Calculated properties

At the MACE-MPA-0 (machine-learned potential) level, Cs2Zn2B2As3PO16 (space group P1) shows a bulk elastic modulus of 24 GPa.
At the RPBE level, a 2D sheet of AlP (aluminum phosphide) shows a CBM depth below vacuum of 3.01 eV.
At the PBE level, a neutral Al vacancy (site 5 of 5) in WMoAl10 (space group P312) (36-atom cell, from the pure elements) shows a defect formation energy of 1.98 eV.
According to PBE+D3(BJ), a sheet of Hf2TiSnS8 (space group P2/m) (1 layer) has a CBM depth below vacuum of 5.74 eV.
According to LDA, silicon-site gallium (GaSi) in thortveitite-type yttrium disilicate (25% Ga doping) has a net spin magnetisation per cell of 0.998 Bohr magnetons and a maximum spin magnetic moment on a single atom of 0.388 Bohr magnetons.
At the r2SCAN level, tungsten-site molybdenum (MoW) in TiWAl6 (space group P4/mmm) (1/4 substitution) shows a ΔE_sub of -0.68 eV.
According to PBE, rock-salt lead telluride(001) surface (space group Fm-3m) (d_slab = 6.6 Å) has a surface energy γ of 0.11 J/m2.
At the PBEsol level, the (010) surface of PdAuSn8 (space group C222) (5.8 Å film) shows a surface energy γ of 0.40 J/m2.
According to r2SCAN, Pb2MgS2Se (space group P-3m1) (biaxially strained by +3% in the ordered crystal's own (0001) plane) has a calculated largest Eg near the Fermi energy of 0.925 eV and a calculated E_LUMO − E_HOMO of 0.925 eV.
According to SCAN, CsGaS2-mC16 (space group C2/c) (remark: doubtful: it includes the strain energy of another functional's geometry) has an enthalpy of formation of -1.26 eV per atom.
At the PBE level, a neutral native silicon interstitial (Si(i)) in Si3GeSn2 (space group Imm2) (30-atom simulation cell) shows a largest displacement of a host atom of 1.171 angstrom.
According to r²SCAN+D3(BJ)-ATM, beta-InSe (space group P63/mmc) has a calculated Eg^dir of 0.884 eV. In the lab, it shows a band gap of 1.28 eV.